Computed values

* W$_3$MoSSe$_7$ in P3m1, biaxially strained by +1% in the (0001) plane: rev-vdW-DF2 lattice constant a 3.318 Å, lattice constant c 25.87 Å, density 8.299 g/cm³, mean distance to the nearest neighbour 2.530 Å, shortest distance from S to its first shell of neighbours 2.442 Å, longest distance from S to its first shell of neighbours 2.442 Å
* anti-CdI2-type dititanium oxide, biaxially strained by +1.5% in the (0001) plane: PET-MAD-S 1.6 (machine-learned potential) energy relative to the unstrained cell 5.322 meV/atom, mean in-plane stress, positive in tension 4.534 GPa
* RuRhCo$_6$ in Pmm2, +5.4% [010]/[001] shear strain: LDA density of states within about 0.2 eV of the Fermi level 1.155 states/eV per atom, spin polarisation near the Fermi level -9.77 %, largest spin moment on one atom 1.688 μB
* Mg$_4$CdZnAs$_4$ in Pm: vdW-DF-cx volume 21.2 Å³ per atom
* HfSiO4 in P2: AM05 mean electron effective mass 1.93 electron masses
* Pb$_2$HfTiO$_6$ in P4/mmm, P = 10 GPa: PBEsol volume 12.4 Å³ per atom
* InAlPSb in R3m, biaxially strained by +2% in the (0001) plane: LDA (remark: without LO-TO splitting) highest zone-center phonon frequency 413 cm⁻¹
* Re$_2$STe$_3$ in P$\bar{3}$m1: PET-OMAD-S (machine-learned potential) (remark: doubtful: it includes the strain energy of another functional's geometry) formation energy 0.14 eV per atom
* ZrRuPBr in Pmm2: PET-OMAD-S (machine-learned potential) lowest optical phonon at the zone centre (negative if imaginary) -50.33 cm⁻¹
* W$_2$Mo$_2$SSe$_7$ in Pm, biaxially strained by +3% in the (001) plane: HSE06@PBE computed smallest direct gap 1.677 eV
* γ-copper(I) iodide in F$\bar{4}$3m: PBE lattice constant a 6.109 Å, density 5.547 g/cm³, mean distance to the nearest neighbour 2.645 Å, shortest distance from I to its first shell of neighbours 2.645 Å, longest distance from I to its first shell of neighbours 2.645 Å [experimental value: a = 6.04 Å (cF8), density = 5.71 g/cm³ (marshite, X-ray density)]
* AgEuHfWO6 in F-43m, on the lattice of NaEuHfWO6: PBEsol (remark: doubtful) density of states within about 0.2 eV of the Fermi level 0.358 states/eV per atom, spin polarisation near the Fermi level 29.55 %
* MoNbRe$_2$ in C2/m: SevenNet-0 (machine-learned potential) bulk modulus 295 GPa
* MgZn$_2$O$_3$ in P3m1: HSE06 computed smallest direct gap 3.042 eV [experimental value: MgZn2O3 (alloy, P63mc): band gap = 3.99 eV (film, optical transmission)]
* Zr (zirconium) in Ibam: PET-MAD-S 1.6 (machine-learned potential) (remark: doubtful: it relaxed to a cell whose proportions differ from the given one's by over 8%) volume 23.2 Å³ per atom [experimental value: Zr (Im-3m): volume = 23.72 Å³/atom (diffraction)]
* FeGeSi in Cmmm: r2SCAN computed band gap 0.00 eV
* Pb$_2$HfSnO$_6$ in P4mm, P4mm ordering, 33% unlike pairs: rev-vdW-DF2 volume 14.3 Å³ per atom
* YScAl$_2$O$_6$ in P$\bar{3}$m1: PBE lowest optical phonon at the zone centre (negative if imaginary) 119.3 cm⁻¹
* PdCoSi$_4$ in P4/mmm, biaxially strained by +0.75% in the (001) plane: PBEsol volume 14.0 Å³ per atom
* ThFe2 in Fd-3m, no spin: WC computed band gap 0.00 eV
* Pb$_4$Sn$_3$S$_5$Se$_2$ in R3m, biaxially strained by -2% in the (0001) plane: PBE volume 26.4 Å³ per atom
* Mo2Re2S7Se in P3m1: PBE+rVV10L density of states within about 0.4 eV of the Fermi level 0.399 states/eV per atom
* YScGaN3 in Imm2: PBE (remark: without LO-TO splitting) highest zone-center phonon frequency 562 cm⁻¹
* Li$_2$TaNbO$_6$ in C2, (100) in-plane biaxial strain of +2%, no out-of-plane cell relaxation: HSE06@PBE computed smallest direct gap 5.912 eV